Calculated properties

When SrPbSn<sub>2</sub>O<sub>6</sub> [Pmn2<sub>1</sub>, orthorhombic] is calculated with SevenNet-l3i5 (machine-learned potential), the Θ<sub>D</sub> (elastic) is 414.4 K.
We ran PBE on Pb<sub>3</sub>CdSSe<sub>3</sub> [R3m, rhombohedral] and found that its Θ<sub>D</sub> (elastic) is 187.8 K.
When VNiSi [F-43m, cubic] is calculated with PBE, the Θ<sub>D</sub> (elastic) is 502.5 K.
When ordered Cd<sub>0.5</sub>Hg<sub>0.5</sub>S [Pmn2<sub>1</sub>, orthorhombic] is calculated with PBE, the Θ<sub>D</sub> (elastic) is 187.2 K.
When Cd<sub>2</sub>SnO<sub>4</sub> [Pbam, orthorhombic] is calculated with PBE, the Θ<sub>D</sub> (elastic) is 344.3 K.
Experimentally, PbS (Fm-3m) has a Debye temperature of 227 K (cubic, single crystal). When galena (PbS) [Fm-3m] (started as Pmmn) is calculated with LDA, the Θ<sub>D</sub> (elastic) is 238.6 K.
In experiments on MoP (P-6m2), the Debye temperature is 573 K (hexagonal WC-type, single crystal, calorimetric, specific heat). We ran PBE on MoP [P-6m2] and found that its Θ<sub>D</sub> (elastic) is 585.7 K.
When Li<sub>4</sub>CaSe<sub>2</sub>I<sub>2</sub> [P4/mmm, tetragonal] is calculated with PBE+D3, the Θ<sub>D</sub> (elastic) is 210.1 K.
We ran PBE on GaAlSb2 [R3m] and found that its Θ<sub>D</sub> (elastic) is 263.4 K.
We ran PBEsol on In<sub>2</sub>GaP<sub>2</sub>As [I-4m2, tetragonal] and found that its Θ<sub>D</sub> (elastic) is 300.9 K.
When ordered Mg<sub>2</sub>Sn<sub>0.5</sub>Si<sub>0.5</sub>O<sub>4</sub> [P3m1, trigonal] is calculated with PBEsol, the Θ<sub>D</sub> (elastic) is 477.9 K.
We ran PBEsol on InGa<sub>2</sub>Sb<sub>3</sub> [C222, orthorhombic] and found that its Θ<sub>D</sub> (elastic) is 226.5 K.